- NiScGaO4 (Imma): r2SCAN+U dE_g/dP 18.4 meV/GPa, theoretical band gap volume deformation potential -3.57 eV, theoretical logarithmic volume derivative of the minimum direct bandgap -3.56 eV, slope of ln(magnetic moment) vs. ln(volume) 0.02, bulk modulus of elasticity 194 GPa
- betaII-VLi$_3$O$_4$: DFT (r2SCAN) dE_g/dP 13.6 meV/GPa, theoretical band gap volume deformation potential -0.94 eV, theoretical logarithmic volume derivative of the minimum direct bandgap -0.63 eV, bulk modulus of elasticity 69.3 GPa
- Sr$_2$H$_3$I (No. 164): DFT (r2SCAN) dE_g/dP 31.1 meV/GPa, theoretical band gap volume deformation potential -1.08 eV, theoretical logarithmic volume derivative of the minimum direct bandgap 0.28 eV, bulk modulus of elasticity 34.7 GPa
- Bi$_4$Au$_3$La$_3$ (No. 220): r2SCAN+rVV10 dE_g/dP 21.8 meV/GPa, theoretical band gap volume deformation potential -1.62 eV, theoretical logarithmic volume derivative of the minimum direct bandgap -1.19 eV, bulk modulus of elasticity 74.5 GPa
- Ag$_3$Ge$_5$P$_6$ (No. 217): DFT (r2SCAN) dE_g/dP -17.6 meV/GPa, theoretical band gap volume deformation potential 1.30 eV, theoretical logarithmic volume derivative of the minimum direct bandgap 1.57 eV, bulk modulus of elasticity 73.5 GPa
- C$_{12}$H$_{12}$CuN$_2$O$_6$ (No. 9): r2SCAN+rVV10 dE_g/dP -3.3 meV/GPa, theoretical band gap volume deformation potential 0.07 eV, theoretical logarithmic volume derivative of the minimum direct bandgap -0.12 eV, bulk modulus of elasticity 22.5 GPa
- C$_{14}$H$_{16}$N$_2$O$_2$S (No. 2): r2SCAN+rVV10 dE_g/dP -90.6 meV/GPa, theoretical band gap volume deformation potential 1.18 eV, theoretical logarithmic volume derivative of the minimum direct bandgap 0.81 eV, bulk modulus of elasticity 13.0 GPa
- FeF4 (P212121): r2SCAN+U dE_g/dP -77.4 meV/GPa, theoretical band gap volume deformation potential 2.21 eV, theoretical logarithmic volume derivative of the minimum direct bandgap 2.38 eV, slope of ln(magnetic moment) vs. ln(volume) 0.02, bulk modulus of elasticity 28.6 GPa
- CaH4P2O8 (P-1): DFT (r2SCAN) dE_g/dP 106 meV/GPa, theoretical band gap volume deformation potential -4.82 eV, theoretical logarithmic volume derivative of the minimum direct bandgap -3.29 eV, bulk modulus of elasticity 45.5 GPa
- VOCl$_3$ (No. 62): r2SCAN+rVV10 dE_g/dP -160 meV/GPa, theoretical band gap volume deformation potential 1.48 eV, theoretical logarithmic volume derivative of the minimum direct bandgap 1.48 eV, bulk modulus of elasticity 9.2 GPa
- BaSO4 (Pnma): DFT (r2SCAN) dE_g/dP 103 meV/GPa, theoretical band gap volume deformation potential -5.98 eV, theoretical logarithmic volume derivative of the minimum direct bandgap -5.67 eV, bulk modulus of elasticity 58.4 GPa; vs lab value: bulk modulus 55 GPa (295 K, Voigt-Reuss-Hill average of measured elastic constants)
- MnCu$_2$SiS$_4$ (No. 121): DFT (r2SCAN) dE_g/dP -8.7 meV/GPa, theoretical band gap volume deformation potential 0.72 eV, slope of ln(magnetic moment) vs. ln(volume) 0.08, bulk modulus of elasticity 82.7 GPa